DFT results

Compound & Symmetry & System & Functional & Remark & Result & experiment \\
\hline
orthorhombic Bi3PS2 & No. 71 & - & DFT-r2SCAN & - & enthalpy of formation -0.06 eV per atom & - \\
MoW3C4 & Cm & - & optB86b-vdW & doubtful: it includes the strain energy of another functional's geometry & energy relative to the composition-weighted average of WC and MoC in their Cmcm forms -4.415 meV/atom & - \\
monoclinic Cu4Pt & No. 12 & - & SevenNet-l3i5 (machine-learned potential) & - & enthalpy of formation -0.12 eV per atom & - \\
trigonal Zr5MoN6 & No. 164 & - & DFT-PBEsol & - & volume 11.4 A^3/atom & - \\
rhombohedral PtNiGe2Si2 & No. 166 & +2.4% uniaxial strain along [0001], other dimensions held & DFT-r2SCAN & - & nearest-neighbor distance averaged over all atoms 2.467 Å; distance from silicon to the closest atom in its first coordination shell 2.446 Å; longest Si–neighbour distance in the first coordination sphere 2.522 Å & - \\
Bi2STeI2 & P3m1 & - & HSE06+D3 & - & theoretical VBM–CBM gap 1.62 eV & - \\
orthorhombic CuNCO & No. 63 & - & r2SCAN+D3(BJ) & - & D_calc 3.565 g cm⁻³; nearest-neighbor distance averaged over all atoms 1.386 Å; lattice parameter a 3.931 Å; lattice parameter b 10.00 Å; unit-cell edge length c 5.004 Å; average distance from the Cu site to its 2 nearest neighbors 1.933 Å & - \\
Pd4Ni & I4/mmm & +1% uniaxial strain along [110] & DFT-PBEsol & - & lattice parameter a 2.727 Å; unit-cell edge length c 18.60 Å; D_calc 11.63 g cm⁻³; nearest-neighbor distance averaged over all atoms 2.623 Å; distance from nickel to the closest atom in its first coordination shell 2.553 Å; longest Ni–neighbour distance in the first coordination sphere 2.727 Å & - \\
tetragonal YCo2SiAs & No. 107 & on the lattice of YCo2SiP & mBEEF & - & electronic density of states near the Fermi level (within about 0.2 eV) 0.412 states/eV per atom; spin polarization near E_F 21.92 %; largest on-site spin moment 0.667 μB & - \\
rhombohedral CdZn3Se2Te2 & No. 160 & +2.25% uniaxial strain along [11-20] & DFT-HSE06 & - & theoretical minimum direct band gap 0.838 eV; energy relative to the unstrained structure 2.472 meV/atom; σ_uniaxial (tensile > 0) 1.267 GPa & - \\
scheelite-type BaWO4 & - & +2.4% shear strain between [110] and [001] & DFT-r2SCAN & - & lowest optical phonon frequency at Γ (imaginary shown as negative) 61.78 1/cm & - \\
hafnon (HfSiO4) & - & - & DFT-PBEsol & - & B_0 235 GPa & - \\
orthorhombic CoB & No. 62 & -1.5% biaxial strain in the (010) plane & DFT-r2SCAN & - & volume 7.4 A^3/atom & unstrained CoB (Pnma): volume 7.86 Å³/atom (diffraction) \\
orthorhombic Rb2PdSSe & No. 44 & - & DFT-r2SCAN & - & ε(0) 8.7 & - \\
corundum-type V2O3 & No. 167 & +0.8% uniaxial strain along [0001] & DFT-PBEsol & doubtful; without LO-TO splitting & highest-frequency Γ mode without LO–TO splitting 629 1/cm & - \\
trigonal CaAg2SeTe & No. 156 & - & PET-OMAD-S (machine-learned potential) & - & lowest optical phonon frequency at Γ (imaginary shown as negative) 52.97 1/cm & - \\
LiO & P42/mnm & at 5 GPa & MACE-MPA-0+D3(BJ) (machine-learned potential) & - & volume 8.9 A^3/atom & LiO (P63/mmc) at ambient pressure: volume 8.37 Å³/atom (diffraction) \\
tetragonal SrPbCl4 & No. 123 & - & HSE06+BSE & - & index of refraction at 589 nm (excitons included) 2.166 & - \\
WC-type TaC & No. 187 & +2.25% shear strain between [11-20] and [1-100] & DFT-PBEsol & - & theoretical VBM–CBM gap 0.00 eV & - \\
AgInSnTe4 & I-4 & - & DFT (LDA) & - & θ_D from the mean sound velocity 171.1 K & - \\
Mg5SSeTe3 & R3m & +0.8% uniaxial strain along [0001] & DFT-r2SCAN & - & energy relative to the unstrained structure 0.355 meV/atom; σ_uniaxial (tensile > 0) 0.479 GPa & - \\
orthorhombic Sr2CuNi2 & No. 71 & - & BEEF-vdW & - & enthalpy of formation -0.08 eV per atom & - \\
cubic ThO2 & - & at 3 GPa & DFT-r2SCAN & - & theoretical VBM–CBM gap 4.93 eV & ThO2 (Fm-3m) at ambient pressure: band gap 5.5 eV (approximate) \\
rhombohedral InAlS3 & No. 161 & -1.5% uniaxial strain along [0001] & PET-OMat-S (machine-learned potential) & - & volume 19.8 A^3/atom & - \\